formula, symmetry, expt., theory, V/N [A^3/atom]
HfNiBi, Pmma, -, r²SCAN, 22.4
N2S3Br, "P-1, No. 2", -, r2SCAN+D4, 20.7
Sr2Mn9Sn8, Cm, -, r²SCAN, 21.2
Sr7Pt3, "P63mc, No. 186", Sr7Pt3 (Pnma): volume 34.24 Å³/atom (diffraction), PBE, 35.3
NaMoH5, "P4/nmm, No. 129", -, PBE, 7.9
CaRu2B2, "Fddd, No. 70", -, r²SCAN, 14.5
K2MgZrS4, "P2/m, No. 10", -, PBE, 23.5
KRe3O2N4, "Amm2, No. 38", -, r2SCAN+rVV10, 14.1
PaURh2, "F-43m, No. 216", -, r²SCAN, 17.7
Ta4GaC3, "P3m1, No. 156", -, r²SCAN, 12.7
Cs5(O2)F5, "Cmmm, No. 65", -, HSE06+D3, 25.9
orthorhombic silver aluminate, -, volume 12.73 Å³/atom (diffraction), PBE, 13.2